Simulation summary

crystal & symmetry & case & experiment & method & result \\
\hline
Fe$_3$Co$_3$Si$_2$ & R3m, #160 & - & Fe1.5Co1.5Si (alloy, Fm-3m): saturation moment per atom = 1.405 μB (1.8 K, SQUID magnetometry) & r2SCAN & maximum on-site magnetic moment 2.96 μB; saturation magnetisation μ_0M_s 1.48 T; Fermi-level spin polarization magnitude 100 %; energetic preference for ferromagnetism over the lowest-lying alternative ordering 87 meV per magnetic atom \\
K4CrSe2Cl3 & R-3m & compare: mixture & - & PBEsol against the same mixture & PBEsol decomposition energy ΔE$_{decomp}$ (compound minus competing-phase mixture) 48 meV/atom \\
ZrP$_2$S$_6$ & P4$_2$/m, #84 & - & - & diffusion Monte Carlo on cohesion (with LDA's fixed nodes) & diffusion Monte Carlo cohesive energy 4.17 eV/atom \\
TlRa$_2$TaO$_6$ & Fm$\bar{3}$m, #225 & - & - & r2SCAN & volume per atom 15 A^3/atom \\
Si$_3$As$_2$P & Amm2, #38 & - & - & r2SCAN & formation energy from the elements -0.1 eV/atom \\
Cs2CuTaSe4 & C2 & - & - & r2SCAN+rVV10 & net magnetic moment μ 0.0 μB/atom \\
NaLiIn$_2$Po$_4$ & I$\bar{4}$, #82 & - & - & HSE06 & computed direct band gap 1.22 eV \\
ZnGa$_2$SiAs$_4$ & I$\bar{4}$2m, #121 & - & - & HSE06+D3 & formation energy from the elements -0.3 eV/atom \\
LiCa$_2$Tl & Fm$\bar{3}$m, #225 & - & - & PBE & net magnetic moment μ 0.0 μB/atom \\
LiBa5Nb4O15 & R-3m & - & volume = 13.86 Å³/atom (298 K, diffraction) & r2SCAN & volume per atom 14 A^3/atom \\
Cs2S3 & Cmc21 & - & - & r2SCAN+rVV10 & shear elastic modulus 7 GPa; elastic modulus (E) 19 GPa \\
trigonal CdSO4 (cadmium sulfate) & P3121 & - & - & r2SCAN & net magnetic moment μ 0.0 μB/atom \\
MgMn3CoNi3 & Pmmm & - & - & r2SCAN & formation energy from the elements -0.2 eV/atom \\
Ta$_5$OsSi$_2$ & I4/mcm, #140 & - & - & PBE & ρ 14.45 g/cm3; decomposition energy ΔE$_d$ (compound minus competing phases) 107 meV/atom; cohesive energy per atom 7.69 eV/atom; DOS at the Fermi level 0.66 per eV per atom \\
CsHgSbSe$_3$ & Cmcm, #63 & - & - & r2SCAN & formation energy from the elements -0.6 eV/atom \\
RbTlBr3 & P-1 & - & - & HSE06 & computed E$_g$ 2.8 eV \\
CuGaF6 & R-3 & - & - & r2SCAN & ρ 4.62 g/cm3; decomposition energy ΔE$_d$ (compound minus competing phases) 21 meV/atom; cohesive energy per atom 3.76 eV/atom \\
Tl$_2$TeBr$_6$ & Fm$\bar{3}$m, #225 & - & Tl2TeBr6 (P4/mnc): optical gap = 2.06 eV (optical) & HSE06 & computed direct band gap 2.63 eV \\
Ni2BeSi & Fm-3m & - & - & r2SCAN & shear elastic modulus 80 GPa; elastic modulus (E) 215 GPa \\
SrB$_4$O$_7$ & Pmn2$_1$, #31 & - & - & DD-r2SCANH with spin-orbit coupling & difference between the lowest direct and fundamental band gaps (E$_{dir}$ − E$_g$) in DD-r2SCANH 0.36 eV \\
hexagonal cesium ruthenium oxide (CsRuO3) & P-6m2, no. 187 & - & - & r2SCAN+rVV10 & ρ 5.43 g/cm3; cohesive energy per atom 4.60 eV/atom \\
CaBiF$_7$ & P2$_1$/m, #11 & - & - & r2SCAN & volume per atom 15 A^3/atom \\
Gd$_3$Co$_4$Zn$_2$Si$_6$ & I4/mmm, #139 & - & - & r2SCAN & net magnetic moment μ 0.6 μB/atom \\
SrAgSF & P4/nmm, #129 & - & - & r2SCAN & net magnetic moment μ 0.0 μB/atom \\